Crystal; Space group; experimental value; Functional; Volume [Å³/atom]
ScTi4Mn2; R-3m; -; r2SCAN; 17.2
orthorhombic Ba₂YGaTe₅ (barium yttrium gallium telluride); Cmc2₁; volume = 34.73 Å³/atom (153 K, diffraction); r2SCAN; 36.3
triclinic LaGaTe₃ (lanthanum gallium telluride); P1̄; -; r2SCAN+rVV10; 31.5
orthorhombic TaIr intermetallic; Pmma; -; r2SCAN+rVV10; 15.8